tetragonal Mg2PCl [I-42d] by DFT (r2SCAN) -> net moment 0.00 μB per atom
orthorhombic HgHfO3 [Pnma] by DFT (PBEsol) -> bulk modulus 173 GPa
triclinic Ba4CaLaFe6O16 [P1] by r²SCAN+U -> volume 13.8 Å³ per atom
KNbB2O6 [Cmc21] by DFT (r2SCAN) -> volume 14.7 Å³ per atom
trigonal YCu2ScTeSe3 [P3m1] by hybrid DFT (HSE06) -> computed least direct gap 1.84 eV, density 5.47 g/cm³
cubic lithium chromate [Fd-3m] by DFT (r2SCAN) -> energy of formation -2.12 eV per atom [lab value: Li2CrO4 (R-3): formation enthalpy -1389 kJ/mol, or -2.056 eV/atom (298.15 K, National Bureau of Standards evaluation of thermochemical measurements)]
half-Heusler ZrRuSb by DFT (r2SCAN) -> mean energy of a set of vacancies 1.25 eV
BiCdO2Br [Amm2] by hybrid DFT (HSE06) -> computed least direct gap 3.39 eV
hexagonal LaY2In3O9 [P6_3cm] by hybrid DFT (HSE06) -> volume 14.5 Å³ per atom
hexagonal NaTh2N3 [P6_3/mmc] by DFT (r2SCAN) -> bulk modulus 92 GPa
trigonal Ba2XeO6 [P-3m1] by hybrid DFT (HSE06) -> computed band gap 3.73 eV
trigonal Re16CuB24 [P-3m1] by DFT (r2SCAN) -> density 13.57 g/cm³, cohesive energy 6.90 eV/atom, states at Fermi level 0.273 per eV per atom
monoclinic Hf4Ge7MoF32 [Pm] by hybrid DFT (HSE06) -> computed band gap 3.77 eV
cubic Sr7Pd5Pt12 [P-43m] by DFT (r2SCAN) -> energy of formation -0.79 eV per atom
monoclinic Cu2FeS3 [Cc] by DFT (r2SCAN) -> largest atomic moment 3.33 μB, magnetisation 0.00 T, size of the spin polarisation at Fermi level 0.00 %, lead of parallel spins over the best other order -44 meV per magnetic atom
cubic Ti3VCo2O [Fd-3m] by DFT (PBEsol) (remark: the magnetic order is undecided) -> net moment 0.11 μB per atom